PBE run on t-zirconium dioxide (100), 9.0 Å film (remark: doubtful: it includes the strain energy of another functional's geometry) finished: surface energy γ = 1.30 J m⁻² [expt.: ZrO2 (tetragonal, P42/nmc): mean surface energy 0.9 J/m² (nanostructure, surface enthalpy, nanocrystalline samples, area from XRD crystallite size, oxide melt solution calorimetry)]
RPBE run on PtPdGeSi (010) (No. 11), 5.4 Å film (remark: doubtful: it includes the strain energy of another functional's geometry) finished: surface energy γ = 1.14 J m⁻²
rVV10 run on C (R-3m) finished: average volume per atom = 9.1 Å³ per atom [expt.: C (Fd-3m): volume 5.67 Å³/atom (diffraction)]
LDA run on ordered Zn0.75Cd0.25Se (No. 215) finished: theoretical band-gap energy = 0.99 eV [expt.: Zn0.75Cd0.25Se (alloy, F-43m): band gap 2.46 eV (film, 15 K, photoluminescence)]
PBE0@PBE run on In2TeS (Pmn21), (110) surface, 7.8 Å film finished: theoretical band-gap energy = 1.92 eV
PBEsol run on Hf4ZrS10, As substituting for S (site 3 of 3) in a sheet, 10% As (remark: doubtful) finished: net spin magnetic moment per cell = 0.199 μB, maximum site-projected spin moment = 0.047 μB
rev-vdW-DF2 run on ordered InTe0.25Se0.25S0.5 (No. 6), sheet, 2 layers (remark: doubtful) finished: ionization potential = 5.60 eV
r2SCAN run on In2AlAs3 (No. 156) finished: lattice constant a = 4.216 Å, cell length c = 20.69 Å